Heusler Pd2MnSn: calculated and measured properties

Lattice constant a: calculated: rev-vdW-DF2 6.376 Å; r²SCAN0 6.401 Å; DFT-PBE 6.424 Å; r²SCAN+rVV10 6.362 Å; hybrid DFT (HSE06) 6.422 Å; AM05 6.314 Å; PBE0 6.425 Å; BEEF-vdW 6.485 Å; B3LYP 6.529 Å; PBE+D3 6.343 Å; DFT (LDA) 6.251 Å; revPBE 6.47 Å; DFT (r2SCAN) 6.391 Å; DFT-PBEsol 6.32 Å | measured: 6.38 Å (L21, 298 K); 6.383 Å (L2_1)
Net moment: calculated: vdW-DF2 1.058 μB/atom; optB86b-vdW 1.027 μB/atom; HSEsol 1.14 μB/atom; r²SCAN+SOC 1.092 μB/atom; DFT (r2SCAN) 1.095 μB/atom; r²SCANh 1.127 μB/atom; DFT-PBE 1.048 μB/atom; DFT (LDA) 1 μB/atom; hybrid DFT (HSE06) 1.138 μB/atom; r²SCAN+D3 1.09 μB/atom; HSE12s 1.169 μB/atom; optB88-vdW 1.038 μB/atom; PBE0 1.157 μB/atom; DFT-PBEsol 1.028 μB/atom | measured: 1.06 μB (saturation moment per atom, L21, spontaneous magnetisation at 4.2 or 5 K); 1.058 μB (saturation moment per atom, saturation magnetisation); 1.05 μB (saturation moment per atom, ground state)
Volume: calculated: vdW-DF3-opt2 16.13 Å³/atom; MACE-MPA-0 (machine-learned potential) 16.53 Å³/atom; r²SCAN0 16.39 Å³/atom; DFT (LDA) 15.27 Å³/atom; optB88-vdW 16.51 Å³/atom; optPBE-vdW 16.72 Å³/atom; OFR2 15.92 Å³/atom; r²SCAN+rVV10 16.09 Å³/atom; DFT-PBEsol 15.79 Å³/atom; hybrid DFT (HSE06) 16.53 Å³/atom; PET-OMat (a learned potential that was trained on PBE), at its own relaxed structure and not DFT's 16.56 Å³/atom; vdW-DF-cx 15.9 Å³/atom; DFT-PBE 16.57 Å³/atom; DFT (r2SCAN) 16.3 Å³/atom | measured: 16.25 Å³/atom (diffraction)